First-principles data

Formula, Symmetry, Case, experiment, Functional, Remark, Highest zone-center phonon [cm⁻¹]
LiH2OCl, Cmcm, -, -, PET-OMat-S (machine-learned potential), without LO-TO splitting, 3399
MoTaTi2Si4, Pmm2, -, -, PET-OMat-S (machine-learned potential), without LO-TO splitting, 423
CuAu-type Ga0.5In0.5As, -, ε_biax = -0.5% in the (001) plane, -, DFT-PBEsol, without LO-TO splitting, 240
GaSbSe2Te, -, "sheet, +3% biaxial strain in its plane", -, DFT-PBEsol, without LO-TO splitting, 206
AlCuIrRu, P4mm, -, -, SevenNet-l3i5 (machine-learned potential), without LO-TO splitting, 331
EuGe2-type calcium disilicide, -, -, "CaSi2 (layered Zintl phase, R-3m): highest zone-centre phonon = 415 cm⁻¹ (powder, Raman spectroscopy)", MACE-MPA-0 (machine-learned potential), without LO-TO splitting, 388
Al4CuPt, P4/mmm, -, -, DFT-PBE, without LO-TO splitting, 332
FeAuNi2, Pmma, -, -, PET-OMat-S (machine-learned potential), without LO-TO splitting, 249